Simulation summary

| Formula | Space group | Case | experiment | Functional | Volume per atom [Å^3/atom] |
|---|---|---|---|---|---|
| titanium trialuminide | Pmm2, #25 | - | - | PBEsol | 16 |
| BaO₉Sr₂Ti₃ | P-3m1, #164 | -2% biaxial strain in the (0001) plane | - | PBE | 12 |
| Co5Cu | P-3m1 | - | - | PBE | 11 |
| AgO₂Y | P6₃/mmc, #194 | - | - | PET-OMAD-S+D3(BJ) (machine-learned potential) | 16 |
| Cu₂Mg₅O₇ | C2/m, #12 | - | - | SevenNet-0 (machine-learned potential) | 10 |
| titanium orthosilicate | Cmmm, #65 | - | - | PET-OMAD-S (machine-learned potential) | 9 |
| AgCd | Pm-3m, #221 | - | volume 18.46 Å³/atom (diffraction) | MACE-MPA-0 (machine-learned potential) | 19 |
| niobium | - | - | volume 18.07 Å³/atom (diffraction) | GFN1-xTB (tight binding) | 19 |
| As₄Ga₈NP₃ | R3m, #160 | +1.5% biaxial strain in the (0001) plane | - | r2SCAN+D4 | 20 |
| N₅Sc₄Y | C2/m, #12 | - | - | PBE | 12 |
| C₇Ta₄Ti₂W | Cm, #8 | - | - | PBE | 11 |
| hcp hafnium | - | - | volume 22.38 Å³/atom (diffraction) | PBEsol | 22 |
| Pb2ScTaO6 | P4/mmm | - | - | PBEsol | 13 |
| Al₃C₄Zr₂ | P6₃/mmc, #194 | -2% biaxial strain in the (11-20) plane | - | SevenNet-l3i5 (machine-learned potential) | 12 |
| zirconium germanate | Cmmm, #65 | +3% uniaxial strain along [100] | unstrained ZrGeO4 (I41/a): volume 10.41 Å³/atom (diffraction) | PET-OMAD-S (machine-learned potential) | 11 |
| Bi₂Cr₃Fe₃ | P-6m2, #187 | - | - | MACE-MPA-0 (machine-learned potential) | 16 |